Computed values

La4As2O (I4/mmm); r2SCAN+rVV10; volume 26.0 Å³/atom
SnRu3 (P4/mmm); r²SCAN; volume 15.1 Å³/atom
Ta12Ag3CsO32 (P222); HSE06; volume 11.2 Å³/atom
Zn4RbP3 (R-3m); r²SCAN; volume 20.6 Å³/atom; vs measured: Zn4RbP3 (P4/mmm): volume 20.74 Å³/atom (200 K, diffraction)
Sc5Pb3 (P63/mcm); GGA-PBEsol; volume 23.6 Å³/atom; vs measured: volume 23.90 Å³/atom (diffraction)
Sr2CuO2Br (R-3m); r2SCAN+rVV10; volume 21.9 Å³/atom; vs measured: volume 22.21 Å³/atom (diffraction)
Ti3PtBa4O12 (P3m1); r²SCAN; volume 13.3 Å³/atom
eta-Ni3Ti (P63/mmc); r²SCAN; volume 11.4 Å³/atom; vs measured: volume 11.67 Å³/atom (diffraction)
chalcopyrite BeGeN2; r²SCAN; volume 9.2 Å³/atom
V2Hf2C3 (C2/m); r²SCAN; volume 12.1 Å³/atom
GeSiS3 (P21/c); r2SCAN+rVV10; volume 23.2 Å³/atom
Cd3BeSe4 (I-42m); HSE06+D3; volume 24.3 Å³/atom
ordered InSb0.25P0.75 (Amm2); r2SCAN+rVV10; volume 27.6 Å³/atom
CaAg8Zn4 (I4/mmm); r²SCAN; volume 17.4 Å³/atom
Hf2Zr6N (P-3m1); r²SCAN; volume 21.1 Å³/atom
Bi4Ag3Dy3 (I-43d); r²SCAN; volume 25.8 Å³/atom
Ga15Ir24MnLa8 (Cmm2); r²SCAN; volume 17.6 Å³/atom
C3H4O2N2 (C2/c); r2SCAN+rVV10; volume 8.4 Å³/atom; vs measured: volume 9.05 Å³/atom (190 K, diffraction)
CuSbTe (C2/m); r2SCAN+rVV10; volume 27.9 Å³/atom
CoSi26C27 (F-43m); r²SCAN; volume 10.3 Å³/atom
CuCd2InSe4 (I-42m); r2SCAN+rVV10; volume 26.2 Å³/atom
β-K2SO4-type thallium selenate; r2SCAN+rVV10; volume 18.1 Å³/atom; vs measured: volume 18.91 Å³/atom (diffraction)
Ra19In9N9 (C2/m); r2SCAN+rVV10; volume 33.0 Å³/atom
SnNa3F7 (Cm); r2SCAN+rVV10; volume 13.1 Å³/atom